Calculated properties

compound	space group	case	theory	remark	result	observed
Ba2FeSbO6	Fm-3m	-	SCAN	not the ground state	largest spin moment on one atom 4.110 μB	-
NiAu2F8	C2/m	-	LDA+U+SOC	-	largest spin moment on one atom 1.792 μB; largest orbital moment on one atom, in size 0.261 μB	-
BaCrF6	R-3	-	HSE06	-	largest spin moment on one atom 1.733 μB	-
HfMoSe4	C2/m	-	HISS	-	largest spin moment on one atom 2.020 μB	-
Rb2MnI4	I4/mmm	(001) in-plane biaxial strain of -0.75%	M06-SX	-	largest spin moment on one atom 4.570 μB	-
LaFeF6	Fm-3m	(110) in-plane biaxial strain of -0.8%	CAM-B3LYP	-	largest spin moment on one atom 4.281 μB; energy relative to the unstrained cell 0.980 meV/atom; mean in-plane stress, positive in tension -1.020 GPa	-
K2TiH5	P4/mmm	-	HISS	doubtful: the run may have ended in a false, metastable or unconverged electronic or spin state	largest spin moment on one atom 0.562 μB	-
Eu2Fe4AsP3	Amm2	on the lattice of Eu2Pd4AsP3	r2SCAN	-	largest spin moment on one atom 6.807 μB	-
alpha-AuO2F6	-	-	r2SCAN+D3(BJ)-ATM	-	largest spin moment on one atom 0.342 μB	-
BaCo2F6	P-31m	+2.4% uniaxial strain along [11-20]	r2SCAN0	-	largest spin moment on one atom 2.818 μB	-
AgCuF6	P312	shear strain of +1.2% between the [11-20] and [1-100] directions	r2SCAN	-	largest spin moment on one atom 1.058 μB; energy relative to the unstrained cell 0.154 meV/atom; shear stress 0.352 GPa	-
MnCr2Se4	P-1	-	LDA	-	largest spin moment on one atom 4.187 μB	-
Sc2NbVSi2	P-4m2	-	r2SCAN	doubtful	largest spin moment on one atom 0.350 μB	-
YFeB2O6	R-3	-	HSE06	not the ground state	largest spin moment on one atom 4.248 μB	-
NiZrF6	Fm-3m	(001) in-plane biaxial strain of +0.75%	HSE06	-	largest spin moment on one atom 1.823 μB; energy relative to the unstrained cell 1.255 meV/atom; mean in-plane stress, positive in tension 1.623 GPa	-
Ba2SrMn2O8	R-3m	+1.5% biaxial strain in the (0001) plane	PBEsol	-	largest spin moment on one atom 1.438 μB; energy relative to the unstrained cell 2.562 meV/atom; mean in-plane stress, positive in tension 1.823 GPa	-
CaFeO2	P4/mmm	-	HSE06	-	largest spin moment on one atom 3.550 μB	-
potassium hexafluoroosmate(V)	R-3m	-	HSE06	-	largest spin moment on one atom 1.725 μB	-
manganese fluorotitanate	Fm-3m	+2% strain along [111], no Poisson relaxation	LAK	-	largest spin moment on one atom 4.622 μB	-
alpha-oxygen	-	external pressure of 3 GPa	rVV10	-	largest spin moment on one atom 0.646 μB	-
Ba2ScRuO6	R-3m	at the lattice parameters of Ba2LaRuO6	rev-vdW-DF2+SOC	-	largest spin moment on one atom 1.838 μB; largest orbital moment on one atom, in size 0.034 μB	unstrained Ba2ScRuO6 (Fm-3m): ordered moment 2.04 μB (for Ru, 3 K, neutron powder diffraction)
Fr2Mn2BrCl5	Amm2	+2.4% uniaxial strain parallel to [100]	HSE06	not the ground state	largest spin moment on one atom 4.623 μB	-
YCrF6	R-3	-	r2SCAN50	-	largest spin moment on one atom 2.609 μB	-
FeNO2F6	Cmmm	external pressure of 6 GPa	r2SCAN+D3(BJ)	-	largest spin moment on one atom 2.355 μB	-
MnZn3Te4	P-42m	-1.6% biaxial strain in the (110) plane	vdW-DF2	-	largest spin moment on one atom 4.093 μB	-
HfFeIrAl	F-43m	at the lattice parameters of HfFeIrIn	PBEsol+SOC	-	largest spin moment on one atom 0.001 μB	-
iron orthovanadate	F222	-	HSE06	-	largest spin moment on one atom 4.052 μB	FeVO4 (P-1): ordered moment 4.51 μB (for Fe, the largest of three sites, along the ellipse's major axis, at 2 K, by neutron diffraction)
Sn2MoSiO6	R3	-	r2SCAN+rVV10	doubtful: two programs disagree under rVV10	largest spin moment on one atom 1.266 μB	-
MgMn3SeTe3	C2	-	optPBE-vdW	-	largest spin moment on one atom 4.183 μB	-
Ta2MoVS8	Pmm2	-	HISS	-	largest spin moment on one atom 1.655 μB	-
Na2FeBr4	Cmmm	-	HISS	-	largest spin moment on one atom 3.744 μB	-
Cd4MnSe2Te3	Imm2	-	PBEsol	not the ground state	largest spin moment on one atom 4.329 μB	-